First-principles data

| formula | symmetry | functional | remark | volume [A^3/atom] | experiment |
|---|---|---|---|---|---|
| trigonal Al$_6$AsN$_3$P$_2$ | P31m | LDA | - | 15 | - |
| monoclinic BaO$_6$SrTi$_2$ | Cm | MACE-MPA-0 (machine-learned potential) | - | 13 | - |
| HfTi3O8 | Immm | PBE | - | 11 | - |
| rhombohedral BiFeO3 | R3c | PET-OMat-S (machine-learned potential) | not the ground state | 13 | volume = 12.46 Å³/atom (298 K, diffraction) |
| trigonal Ag$_2$BrCl$_2$Li | P3m1 | PET-OMat-S (machine-learned potential) | - | 22 | - |
| hexagonal InS | P$\bar{6}$m2 | rev-vdW-DF2 | - | 27 | InS (Pnnm): volume = 23.29 Å³/atom (diffraction) |
| rhombohedral NaNbO$_3$ | R3c | AM05 | - | 12 | volume = 11.93 Å³/atom (84 K, diffraction) |
| rhombohedral GaMnO$_6$V$_2$ | R3 | PBEsol | - | 10 | - |
| ε-Cu$_3$Sn | Pmmn | PET-OMat-S (machine-learned potential) | - | 14 | volume = 14.05 Å³/atom (diffraction) |
| rhombohedral ordered CdS$_{0.2}$Se$_{0.8}$ | R3m | SevenNet-l3i5 (machine-learned potential) | - | 29 | - |
| orthorhombic PdSi | - | PET-OMat-S (machine-learned potential) | - | 15 | volume = 14.65 Å³/atom (diffraction) |
| orthorhombic AlW$_2$ | Fmmm | PET-OMAD-S (machine-learned potential) | - | 15 | - |
| monoclinic Cd$_5$HgS$_3$Se$_2$Te | Pm | PET-OMAD-S+D3(BJ) (machine-learned potential) | - | 26 | - |
| tetragonal H$_4$HfV$_2$ | I4$_1$/a | PET-MAD-S 1.6 (machine-learned potential) | - | 8 | - |
| orthorhombic AlAs$_2$Ga$_2$P | Imm2 | GFN1-xTB (tight binding) | - | 23 | - |
| rhombohedral AlGaO$_3$ | R32 | PBEsol | - | 9 | - |
| In6AlGaP8 | P1 | PET-MAD-S 1.6 (machine-learned potential) | - | 24 | - |
| MnGa | P213 | PBEsol | - | 13 | - |
| CsCl-type AuCs | Pm$\bar{3}$m | LDA | - | 33 | volume = 38.60 Å³/atom (293 K, diffraction) |
| orthorhombic ordered In$_{0.6}$Al$_{0.4}$As | Imm2 | PET-OMAD-S+D3(BJ) (machine-learned potential) | - | 25 | - |
| cubic Cl$_8$MnNa$_6$ | Fm$\bar{3}$m | r²SCAN | - | 23 | volume = 23.59 Å³/atom (diffraction) |
| 4H-CdI$_2$ | - | r2SCAN+D3(BJ) | - | 36 | CdI2 (P3m1): volume = 35.47 Å³/atom (diffraction) |
| rhombohedral K$_2$O$_6$S$_2$Zn | R$\bar{3}$m | PBE | - | 15 | - |
| orthorhombic Al$_2$AsGa$_2$Sb$_3$ | Fmm2 | PET-MAD-S 1.6 (machine-learned potential) | - | 28 | - |
| orthorhombic Hf$_2$MoSe$_8$W | Pmm2 | PBE+D3(BJ) | - | 22 | - |
| hexagonal ordered Si$_{0.5}$Sn$_{0.5}$ | P$\bar{6}$m2 | r2SCAN+rVV10 | - | 27 | - |
| monoclinic MoSSe | Cm | PET-MAD-S 1.6+D3(BJ) (machine-learned potential) | - | 19 | - |
| KLi4NbO5 | P-1 | PBE | - | 11 | - |
| cubic AlB$_3$P$_4$ | P$\bar{4}$3m | r²SCAN | - | 14 | - |
| hexagonal AlN | P$\bar{6}$m2 | r2SCAN+rVV10 | - | 12 | AlN (P63mc): volume = 10.43 Å³/atom (diffraction) |
| monoclinic Ge$_2$SeSn$_2$Te$_3$ | Cm | PET-OMat-S (machine-learned potential) | - | 30 | - |
| cubic ordered Sn$_{0.75}$Si$_{0.25}$C | P$\bar{4}$3m | optB88-vdW | - | 15 | - |